Calculated properties

Calculations on gamma-MgH2 with DFT (PBE) yield a mean atomic volume of 10.0 Å³/atom. As measured, MgH2 (P42/mnm) has a volume of 10.27 Å³/atom (diffraction).

With DFT (PBE), we obtain for SnNiAg2 [Pm] a mean atomic volume of 17.5 Å³/atom.

With r2SCAN meta-GGA, we obtain for W3Mo5N8 [P3m1] a mean atomic volume of 10.1 Å³/atom.

With LAK, we obtain for ordered Sn0.25Ge0.625Si0.125 [P3m1] (+0.75% axial strain in the [0001] direction) a mean atomic volume of 27.0 Å³/atom.

With DFT-LDA, we obtain for AlGa2SbAs2 [Cm] (+2% isotropic strain within the (001) plane) a mean atomic volume of 24.6 Å³/atom.

Calculations on alpha-quartz GeO2 with r2SCAN meta-GGA yield a mean atomic volume of 13.7 Å³/atom. In experiments on it, the volume is 13.53 Å³/atom (diffraction).

Calculations on HgMgSeTe [R3m] (-4.5% axial strain in the [1-100] direction) with MACE-MPA-0 (machine-learned potential) yield a mean atomic volume of 31.8 Å³/atom.

Calculations on ordered NbAs0.5P0.5 [Cm] (-1% axial strain in the [001] direction) with DFT (PBEsol) yield a mean atomic volume of 16.3 Å³/atom.

With PET-MAD-S 1.6 (machine-learned potential), we obtain for Sn2SrPbSe6 [Imm2] a mean atomic volume of 28.3 Å³/atom.

Calculations on chalcopyrite GaCuSe2 [I-42d] (+1% axial strain in the [001] direction) with PBEsol+D3(BJ) yield a mean atomic volume of 21.5 Å³/atom. Experimentally, unstrained GaCuSe2 (I-42d) has a volume of 21.76 Å³/atom (293 K, diffraction).

With DFT-LDA, we obtain for WMoO6 [P4mm] (at 3 GPa) a mean atomic volume of 13.4 Å³/atom.

Calculations on Zn2Cd3Mg3S8 [C2/m] (at p = 4.5 GPa) with DFT (PBE) yield a mean atomic volume of 17.7 Å³/atom.

With PET-OMat-S+D3(BJ) (machine-learned potential), we obtain for cubic MnRb2F6 (-0.8% isotropic strain within the (111) plane) a mean atomic volume of 17.4 Å³/atom. Measurements on unstrained MnRb2F6 (Fm-3m) find a volume of 16.64 Å³/atom (diffraction).

Calculations on zinc-blende AlN (+1.6% axial strain in the [111] direction) with PW91 yield a mean atomic volume of 10.8 Å³/atom. As measured, unstrained AlN (P63mc) has a volume of 10.43 Å³/atom (diffraction).

With DFT (PBEsol), we obtain for AlRuBi2O6 [P4/mmm] a mean atomic volume of 11.4 Å³/atom.

With GFN1-xTB (tight binding), we obtain for zinc-blende GaN [F-43m] a mean atomic volume of 12.9 Å³/atom. Measurements on GaN (P63mc) find a volume of 11.52 Å³/atom (diffraction).